{"formula": "MgIrRuCoC", "sg": "Pmm2, orthorhombic", "case": "2 + 2 superlattice", "xc": "MACE-MPA-0 (machine-learned potential)", "Hill-averaged shear modulus GH [GPa]": 98.41, "Hill Young's modulus EH [GPa]": 255.4, "Poisson's ratio (Hill)": 0.297, "polycrystalline longitudinal elastic wave velocity vl [km s⁻¹]": 5.744, "polycrystalline transverse sound velocity [km s⁻¹]": 3.084, "Debye temperature derived from elastic moduli [K]": 442.1}
{"formula": "Ni2AgPb", "sg": "I4/mmm, tetragonal", "xc": "MACE-MPA-0 (machine-learned potential)", "Hill-averaged shear modulus GH [GPa]": 21.60, "Hill Young's modulus EH [GPa]": 60.62, "maximum zone-centre vibrational frequency of the computational cell [cm^-1]": 163.4, "Poisson's ratio (Hill)": 0.404}
{"formula": "CrAu5", "sg": "Cmmm, orthorhombic", "xc": "PET-OMat-S (machine-learned potential)", "Hill-averaged shear modulus GH [GPa]": 25.93, "Hill Young's modulus EH [GPa]": 72.60, "Poisson's ratio (Hill)": 0.400, "polycrystalline longitudinal elastic wave velocity vl [km s⁻¹]": 3.076, "polycrystalline transverse sound velocity [km s⁻¹]": 1.256, "Debye temperature derived from elastic moduli [K]": 163.2}
{"formula": "PtAuAg2", "sg": "P-3m1, trigonal", "case": "3 + 3 superlattice", "xc": "EAM (force field)", "Hill-averaged shear modulus GH [GPa]": 42.65, "Hill Young's modulus EH [GPa]": 117.5, "Poisson's ratio (Hill)": 0.378, "polycrystalline longitudinal elastic wave velocity vl [km s⁻¹]": 3.711, "polycrystalline transverse sound velocity [km s⁻¹]": 1.645, "Debye temperature derived from elastic moduli [K]": 219.3}
{"formula": "galena (PbS)", "experiment": "shear modulus 31.9 GPa (galena, single crystal, 298 K), Young's modulus 84 GPa (cubic, polycrystal, 293 K, isotropic average from single-crystal data), C11 127 GPa (rock salt, 300 K), C12 29.8 GPa (galena, single crystal, 298 K), C44 23 GPa (300 K), Poisson's ratio 0.27 (polycrystal)", "xc": "optB86b-vdW", "Hill-averaged shear modulus GH [GPa]": 32.53, "Hill Young's modulus EH [GPa]": 82.61, "second-order elastic constant C11 [GPa]": 148.7, "second-order elastic constant C12 [GPa]": 15.32, "second-order elastic constant C44 [GPa]": 19.20, "Poisson's ratio (Hill)": 0.270}
{"formula": "LaRu2AsSi", "sg": "I4mm, tetragonal", "xc": "MACE-MPA-0 (machine-learned potential)", "Hill-averaged shear modulus GH [GPa]": 73.21, "Hill Young's modulus EH [GPa]": 184.9, "second-order elastic constant C11 [GPa]": 226.6, "second-order elastic constant C12 [GPa]": 98.83, "second-order elastic constant C13 [GPa]": 86.19, "second-order elastic constant C33 [GPa]": 182.1}
{"formula": "NiZnGa", "sg": "P42/mmc, tetragonal", "xc": "PET-OMat-S (machine-learned potential)", "Hill-averaged shear modulus GH [GPa]": 51.39, "Hill Young's modulus EH [GPa]": 132.5, "second-order elastic constant C11 [GPa]": 201.3, "second-order elastic constant C12 [GPa]": 17.43, "second-order elastic constant C13 [GPa]": 76.59, "second-order elastic constant C33 [GPa]": 214.3}
{"formula": "OsRuN4", "sg": "P2/m, monoclinic", "case": "1 + 1 superlattice", "xc": "PET-OMat-S (machine-learned potential)", "Hill-averaged shear modulus GH [GPa]": 170.9, "Hill Young's modulus EH [GPa]": 433.4, "maximum zone-centre vibrational frequency of the computational cell [cm^-1]": 968.0, "Poisson's ratio (Hill)": 0.268, "polycrystalline longitudinal elastic wave velocity vl [km s⁻¹]": 7.171, "polycrystalline transverse sound velocity [km s⁻¹]": 4.039}
{"formula": "FeAuGa2", "sg": "Pmma, orthorhombic", "xc": "PET-OMat-S (machine-learned potential)", "Hill-averaged shear modulus GH [GPa]": 34.01, "Hill Young's modulus EH [GPa]": 92.48, "maximum zone-centre vibrational frequency of the computational cell [cm^-1]": 242.0, "Poisson's ratio (Hill)": 0.360, "polycrystalline longitudinal elastic wave velocity vl [km s⁻¹]": 3.830, "polycrystalline transverse sound velocity [km s⁻¹]": 1.793}
{"formula": "zinc blende GaN", "experiment": "C11 285 GPa (4.7 K, picosecond acoustics); GaN (F-43m): Young's modulus 293 GPa (film, Berkovich nanoindentation), C12 149 GPa (film, 515 nm, 295 K, surface Brillouin scattering), C44 157.7 GPa (film, 515 nm, 295 K, surface Brillouin scattering); GaN (P63mc): Poisson's ratio 0.183 (298 K); GaN (hexagonal, P63mc): shear modulus 121 GPa (Voigt average of measured single-crystal stiffnesses)", "xc": "r2SCAN meta-GGA", "Hill-averaged shear modulus GH [GPa]": 111.8, "Hill Young's modulus EH [GPa]": 281.5, "second-order elastic constant C11 [GPa]": 279.2, "second-order elastic constant C12 [GPa]": 153.1, "second-order elastic constant C44 [GPa]": 163.9, "Poisson's ratio (Hill)": 0.260}
{"formula": "Fe2CoPdNi4", "sg": "Pmma, orthorhombic", "case": "2 + 2 superlattice", "xc": "EAM (force field)", "Hill-averaged shear modulus GH [GPa]": 56.46, "Hill Young's modulus EH [GPa]": 150.7, "Poisson's ratio (Hill)": 0.334, "polycrystalline longitudinal elastic wave velocity vl [km s⁻¹]": 4.998, "polycrystalline transverse sound velocity [km s⁻¹]": 2.494, "Debye temperature derived from elastic moduli [K]": 366.9}
{"formula": "LaYAs2Te2", "sg": "Pmc21, orthorhombic", "case": "1 + 1 superlattice", "xc": "PET-MAD-S 1.6 (machine-learned potential)", "Hill-averaged shear modulus GH [GPa]": 31.88, "Hill Young's modulus EH [GPa]": 80.27, "maximum zone-centre vibrational frequency of the computational cell [cm^-1]": 200.2, "Poisson's ratio (Hill)": 0.259, "polycrystalline longitudinal elastic wave velocity vl [km s⁻¹]": 3.931, "polycrystalline transverse sound velocity [km s⁻¹]": 2.242}
{"formula": "Nb2Pd3Pt3", "sg": "Pmmm, orthorhombic", "case": "1 + 1 superlattice", "xc": "MACE-MPA-0 (machine-learned potential)", "Hill-averaged shear modulus GH [GPa]": 102.9, "Hill Young's modulus EH [GPa]": 269.4, "Poisson's ratio (Hill)": 0.309, "polycrystalline longitudinal elastic wave velocity vl [km s⁻¹]": 5.109, "polycrystalline transverse sound velocity [km s⁻¹]": 2.685, "Debye temperature derived from elastic moduli [K]": 355.8}
{"formula": "BaMgSbH", "sg": "P4/nmm, tetragonal", "xc": "PET-OMat-S (machine-learned potential)", "Hill-averaged shear modulus GH [GPa]": 19.98, "Hill Young's modulus EH [GPa]": 48.68, "second-order elastic constant C11 [GPa]": 73.65, "second-order elastic constant C12 [GPa]": 14.70, "second-order elastic constant C13 [GPa]": 21.72, "second-order elastic constant C33 [GPa]": 26.16}
{"formula": "Ir2SiGeP2", "sg": "Pm", "case": "1 + 1 superlattice", "xc": "PET-OMAD-S (machine-learned potential)", "Hill-averaged shear modulus GH [GPa]": 107.4, "Hill Young's modulus EH [GPa]": 269.4, "maximum zone-centre vibrational frequency of the computational cell [cm^-1]": 488.1, "Poisson's ratio (Hill)": 0.255, "polycrystalline longitudinal elastic wave velocity vl [km s⁻¹]": 5.735, "polycrystalline transverse sound velocity [km s⁻¹]": 3.291}
{"formula": "PtSiGe", "sg": "P4/nmm, tetragonal", "case": "1 + 1 superlattice", "xc": "PET-OMAD-S (machine-learned potential)", "Hill-averaged shear modulus GH [GPa]": 17.01, "Hill Young's modulus EH [GPa]": 48.90, "Poisson's ratio (Hill)": 0.438, "polycrystalline longitudinal elastic wave velocity vl [km s⁻¹]": 3.984, "polycrystalline transverse sound velocity [km s⁻¹]": 1.327, "Debye temperature derived from elastic moduli [K]": 175.0}
{"formula": "SiGeS4", "sg": "P-3m1", "case": "1 + 1 superlattice", "xc": "PET-OMAD-S+D3(BJ) (machine-learned potential)", "Hill-averaged shear modulus GH [GPa]": 33.55, "Hill Young's modulus EH [GPa]": 83.61, "second-order elastic constant C11 [GPa]": 183.9, "second-order elastic constant C12 [GPa]": 52.32, "second-order elastic constant C13 [GPa]": 15.61, "second-order elastic constant C33 [GPa]": 55.30}
{"formula": "Fe2RuRhPt2", "sg": "P4mm, tetragonal", "case": "1 + 1 superlattice", "xc": "PET-OMat-S (machine-learned potential)", "remark": "not the ground state", "Hill-averaged shear modulus GH [GPa]": 141.0, "Hill Young's modulus EH [GPa]": 341.7, "Poisson's ratio (Hill)": 0.212, "polycrystalline longitudinal elastic wave velocity vl [km s⁻¹]": 5.120, "polycrystalline transverse sound velocity [km s⁻¹]": 3.096, "Debye temperature derived from elastic moduli [K]": 430.3}
{"formula": "Y2MoO2", "sg": "I4/mmm", "xc": "DFT (PBEsol)", "Hill-averaged shear modulus GH [GPa]": 35.87, "Hill Young's modulus EH [GPa]": 93.94, "second-order elastic constant C11 [GPa]": 134.3, "second-order elastic constant C12 [GPa]": 84.42, "second-order elastic constant C13 [GPa]": 56.38, "second-order elastic constant C33 [GPa]": 98.22}
{"formula": "ordered Ta0.5Nb0.5N", "sg": "Pmm2, orthorhombic", "case": "1 + 1 superlattice", "xc": "SevenNet-0 (machine-learned potential)", "Hill-averaged shear modulus GH [GPa]": 79.15, "Hill Young's modulus EH [GPa]": 217.5, "Poisson's ratio (Hill)": 0.374, "polycrystalline longitudinal elastic wave velocity vl [km s⁻¹]": 6.042, "polycrystalline transverse sound velocity [km s⁻¹]": 2.713, "Debye temperature derived from elastic moduli [K]": 401.9}
{"formula": "CuBSeS", "sg": "I212121", "case": "1 + 1 superlattice", "xc": "SevenNet-0+D3(BJ) (machine-learned potential)", "Hill-averaged shear modulus GH [GPa]": 31.45, "Hill Young's modulus EH [GPa]": 85.97, "maximum zone-centre vibrational frequency of the computational cell [cm^-1]": 583.1, "Poisson's ratio (Hill)": 0.367, "polycrystalline longitudinal elastic wave velocity vl [km s⁻¹]": 5.410, "polycrystalline transverse sound velocity [km s⁻¹]": 2.482}
{"formula": "Sr4Ag4AsPBi2", "sg": "P3m1", "case": "1 + 1 superlattice", "xc": "PET-MAD-S 1.6 (machine-learned potential)", "Hill-averaged shear modulus GH [GPa]": 27.46, "Hill Young's modulus EH [GPa]": 68.33, "second-order elastic constant C11 [GPa]": 103.7, "second-order elastic constant C12 [GPa]": 44.56, "second-order elastic constant C13 [GPa]": 19.17, "second-order elastic constant C33 [GPa]": 56.10}
{"formula": "Li3AgH4S4", "sg": "P2, monoclinic", "xc": "PET-OMat-S (machine-learned potential)", "Hill-averaged shear modulus GH [GPa]": 6.79, "Hill Young's modulus EH [GPa]": 18.51, "maximum zone-centre vibrational frequency of the computational cell [cm^-1]": 2608, "Poisson's ratio (Hill)": 0.363, "polycrystalline longitudinal elastic wave velocity vl [km s⁻¹]": 3.809, "polycrystalline transverse sound velocity [km s⁻¹]": 1.765}
{"formula": "ScTiRuCo", "sg": "P4mm, tetragonal", "xc": "SevenNet-l3i5 (machine-learned potential)", "Hill-averaged shear modulus GH [GPa]": 48.22, "Hill Young's modulus EH [GPa]": 133.5, "second-order elastic constant C11 [GPa]": 297.8, "second-order elastic constant C12 [GPa]": 144.6, "second-order elastic constant C13 [GPa]": 141.8, "second-order elastic constant C33 [GPa]": 281.4}